## cubic Sr-Mg-In compound SrMgIn2 in Fm-3m
PET-OMAD-S (machine-learned potential) results
longitudinal speed of sound in a polycrystal: 3.102 km/s
transverse speed of sound in a polycrystal: 1.502 km/s
elastic Debye temperature: 169.0 K

## YScIn2N4 in P-42m
DFT-PBEsol results
longitudinal speed of sound in a polycrystal: 5.732 km/s
transverse speed of sound in a polycrystal: 2.611 km/s
elastic Debye temperature: 349.9 K

## In4GaAlP2As4 in P1
MACE-MPA-0 (machine-learned potential) results
longitudinal speed of sound in a polycrystal: 4.486 km/s
transverse speed of sound in a polycrystal: 2.378 km/s
elastic Debye temperature: 265.5 K

## cubic Nb-Pt compound NbPt2 in Fd-3m
MACE-MPA-0 (machine-learned potential) results
longitudinal speed of sound in a polycrystal: 4.866 km/s
transverse speed of sound in a polycrystal: 2.764 km/s
elastic Debye temperature: 356.8 K

## monoclinic Ba-Sr-Au-Sn compound BaSr3Au4Sn2 in C2
DFT-PBEsol results
longitudinal speed of sound in a polycrystal: 3.080 km/s
transverse speed of sound in a polycrystal: 1.599 km/s
elastic Debye temperature: 177.1 K

## Pt3Au6Zn2Hg in Cmm2
DFT-PBEsol results
longitudinal speed of sound in a polycrystal: 3.501 km/s
transverse speed of sound in a polycrystal: 1.395 km/s
elastic Debye temperature: 186.1 K

## triclinic K2Sn2Se5S in P1
DFT-PBEsol results
longitudinal speed of sound in a polycrystal: 2.572 km/s
transverse speed of sound in a polycrystal: 1.338 km/s
elastic Debye temperature: 142.8 K

## hexagonal hafnium titanium sulfide (HfTi2S3) in P-62c
DFT-PBEsol results
longitudinal speed of sound in a polycrystal: 6.646 km/s
transverse speed of sound in a polycrystal: 3.955 km/s
elastic Debye temperature: 526.4 K

## orthorhombic Ni-Rh-Al compound NiRhAl3 in Cmcm
DFT-HSE06 results
longitudinal speed of sound in a polycrystal: 6.120 km/s
transverse speed of sound in a polycrystal: 2.823 km/s
elastic Debye temperature: 401.1 K

## orthorhombic Sc-Ru-Ga compound ScRuGa in Imma
DFT-PBEsol results
longitudinal speed of sound in a polycrystal: 5.605 km/s
transverse speed of sound in a polycrystal: 2.893 km/s
elastic Debye temperature: 382.2 K

## rhombohedral Ta-Nb-Au compound TaNb2Au6 in R-3m
DFT (LDA) results
longitudinal speed of sound in a polycrystal: 4.373 km/s
transverse speed of sound in a polycrystal: 2.153 km/s
elastic Debye temperature: 283.0 K

## Mg2SnGeAs2P2 in C2
DFT-PBEsol results
longitudinal speed of sound in a polycrystal: 4.929 km/s
transverse speed of sound in a polycrystal: 2.584 km/s
elastic Debye temperature: 295.7 K

## orthorhombic cobalt indium boride (Co3In2B2) in Cmmm
DFT-PBEsol results
longitudinal speed of sound in a polycrystal: 5.374 km/s
transverse speed of sound in a polycrystal: 2.655 km/s
elastic Debye temperature: 394.2 K

## tetragonal titanium niobium vanadium silicide (Ti4NbVSi4) in P4/m
DFT-HSE06 results
longitudinal speed of sound in a polycrystal: 7.972 km/s
transverse speed of sound in a polycrystal: 4.676 km/s
elastic Debye temperature: 629.5 K

## ZrAgGa in C2/m
DFT-PBEsol results
longitudinal speed of sound in a polycrystal: 4.609 km/s
transverse speed of sound in a polycrystal: 2.176 km/s
elastic Debye temperature: 278.5 K

## orthorhombic vanadium molybdenum phosphide (VMoP2) in Pmm2, superlattice with 1/1 periodicity
DFT-PBEsol results
longitudinal speed of sound in a polycrystal: 7.845 km/s
transverse speed of sound in a polycrystal: 4.617 km/s
elastic Debye temperature: 639.4 K

## cubic strontium aluminum oxide (Sr3AlO) in Pm-3m
SevenNet-0 (machine-learned potential) results
longitudinal speed of sound in a polycrystal: 4.331 km/s
transverse speed of sound in a polycrystal: 2.444 km/s
elastic Debye temperature: 266.5 K

## cubic cerium iron nitride (Ce3FeN) in Pm-3m
MACE-MPA-0 (machine-learned potential) results
remark: not the ground state
longitudinal speed of sound in a polycrystal: 3.578 km/s
transverse speed of sound in a polycrystal: 1.649 km/s
elastic Debye temperature: 196.2 K

## orthorhombic HgMg3Te2Se2 in Amm2
DFT-PBEsol results
longitudinal speed of sound in a polycrystal: 3.552 km/s
transverse speed of sound in a polycrystal: 1.664 km/s
elastic Debye temperature: 179.4 K

## triclinic magnesium zinc cadmium selenide (Mg2ZnCd3Se6) in P1
DFT-r2SCAN results
longitudinal speed of sound in a polycrystal: 3.987 km/s
transverse speed of sound in a polycrystal: 1.911 km/s
elastic Debye temperature: 213.5 K

## antifluorite dilithium oxide
DFT (LDA) results
longitudinal speed of sound in a polycrystal: 9.599 km/s
transverse speed of sound in a polycrystal: 6.029 km/s
elastic Debye temperature: 1001 K

## cubic barium iron silver oxide (Ba2FeAgO6) in Fm-3m
DFT-r2SCAN results
remark: not the ground state
longitudinal speed of sound in a polycrystal: 5.502 km/s
transverse speed of sound in a polycrystal: 3.040 km/s
elastic Debye temperature: 427.6 K

## monoclinic Zn7SeS5Te in Cm
DFT-PBEsol results
longitudinal speed of sound in a polycrystal: 4.909 km/s
transverse speed of sound in a polycrystal: 2.601 km/s
elastic Debye temperature: 315.0 K

## cubic magnesium fluorotitanate in Fm-3m
PET-MAD-S 1.6 (machine-learned potential) results
longitudinal speed of sound in a polycrystal: 7.160 km/s
transverse speed of sound in a polycrystal: 4.008 km/s
elastic Debye temperature: 548.3 K

## Ti2NbGa in Fm-3m
PET-OMat-S (machine-learned potential) results
longitudinal speed of sound in a polycrystal: 5.302 km/s
transverse speed of sound in a polycrystal: 2.522 km/s
elastic Debye temperature: 330.9 K

## rock-salt lanthanum monoselenide in Fm-3m
PET-OMAD-S (machine-learned potential) results
longitudinal speed of sound in a polycrystal: 4.086 km/s
transverse speed of sound in a polycrystal: 1.688 km/s
elastic Debye temperature: 188.9 K
measured: Debye temperature = 231 K (calorimetric, low-temperature specific heat)

## monoclinic SnSiGe5C in Pm
PET-MAD-S 1.6 (machine-learned potential) results
longitudinal speed of sound in a polycrystal: 5.068 km/s
transverse speed of sound in a polycrystal: 2.951 km/s
elastic Debye temperature: 355.3 K

## TaMo5 in C2/m
DFT-PBEsol results
longitudinal speed of sound in a polycrystal: 6.065 km/s
transverse speed of sound in a polycrystal: 3.213 km/s
elastic Debye temperature: 427.3 K

## monoclinic Eu-Pt-Pd compound Eu4PtPd in C2/m
DFT-PBEsol results
longitudinal speed of sound in a polycrystal: 2.099 km/s
transverse speed of sound in a polycrystal: 1.084 km/s
elastic Debye temperature: 113.8 K

## monoclinic Ga3AlSb2PN in Pm
DFT-HSE06 results
longitudinal speed of sound in a polycrystal: 5.119 km/s
transverse speed of sound in a polycrystal: 2.958 km/s
elastic Debye temperature: 355.2 K

## antiperovskite Sr3NSb
DFT-PBEsol results
longitudinal speed of sound in a polycrystal: 4.655 km/s
transverse speed of sound in a polycrystal: 2.915 km/s
elastic Debye temperature: 317.8 K

## Cu2Ga2TeS3 in C2
HSE12s results
longitudinal speed of sound in a polycrystal: 4.810 km/s
transverse speed of sound in a polycrystal: 2.624 km/s
elastic Debye temperature: 315.8 K